Calculated properties

Q: What does RPBE give for ordered Sn1.5GeSi0.5N4 [Pm, no. 6] (-1.5% axial strain in the [100] direction) (remark: doubtful)?
A: The orientationally averaged effective hole mass (harmonic average) is 1.775 m0.

Q: What does GGA-PBEsol give for NbPSe [Immm, no. 71] (+3% axial strain in the [010] direction)?
A: The atomic volume is 17.3 Å3/atom.
When unstrained NbPSe (Immm) is measured, the volume is 17.15 Å³/atom (diffraction).

Q: What does EAM (force field) give for PtCu6 [R-3m] (-1% biaxial strain in the (0001) plane)?
A: The energy relative to the unstrained structure is 2.017 meV atom⁻¹ and the mean in-plane stress σ∥ (positive = tensile) is -2.765 GPa.

Task: estimate the GGA-PBE result for γ-AlTi (+2% axial strain in the [100] direction).
Answer: atomic volume 16.4 Å3/atom

Q: What does PBE+D3 give for AlIn2As3 [P3m1, no. 156]?
A: The atomic volume is 27.3 Å3/atom.

Task: estimate the optB88-vdW result for In2GeSiO7 [Cm, no. 8] (remark: doubtful: it includes the strain energy of another functional's geometry).
Answer: enthalpy of formation -2.14 eV per atom

Q: What does SevenNet-0 (machine-learned potential) give for Cs2FI [P4/mbm, no. 127]?
A: The min. optical phonon freq. at Γ (imag. as negative) is 13.03 cm^-1.

Task: estimate the RPBE result for TiSi2O6 [C2] (+1.5% biaxial strain in the (001) plane).
Answer: atomic volume 15.4 Å3/atom

Task: estimate the GGA-PBEsol result for InCa3 [Fm-3m, no. 225] (biaxial ε∥ = +2%, (001) plane).
Answer: atomic volume 31.7 Å3/atom

Task: estimate the GGA-PBEsol result for Al3Mn2Y [P6/mmm, no. 191].
Answer: atomic volume 16.8 Å3/atom

Task: estimate the DFT-LDA result for CdSnSSe [Pm, no. 6] (in the unit cell of SnGeSSe).
Answer: average DOS within approximately ±0.2 eV of the Fermi level 0.083 states/eV per atom

Q: What does PBE+D3(BJ) give for Janus PtSSe (biaxial ε∥ = +2.4%, (0001) plane)?
A: The energy relative to the unstrained structure is 14.02 meV atom⁻¹ and the mean in-plane stress σ∥ (positive = tensile) is 5.086 GPa.